Computed values

| compound | symmetry | case | method | result | measured |
|---|---|---|---|---|---|
| GaB2NP2 | P3m1, #156 | - | DFT-r2SCAN | density 3.933 g cm⁻³; mean NN distance 1.835 angstrom; cell parameter a 3.205 angstrom; length of lattice vector c 7.940 angstrom; average P-site bond length (first coordination sphere) 1.970 angstrom | - |
| LaNbO4 | P4/nbm | - | GW (G0W0@HSE06) | calculated minimum direct band gap 5.975 eV | LaNbO4 (monoclinic fergusonite, C2/c): band gap 4.35 eV (powder, UV-vis diffuse reflectance) |
| Sc2Te3 | C2/c, #15 | - | PET-OMAD-S (machine-learned potential) | bulk modulus 40 GPa | - |
| SrCaLa4In2N2 | I4/mmm | +3.6% uniaxial strain along [110] | DFT-r2SCAN | D(E) averaged from about 0.2 eV below to about 0.2 eV above EF 0.367 states/eV per atom; strain energy 10.20 meV atom⁻¹; applied uniaxial stress (σ > 0 for tension) 3.305 GPa | - |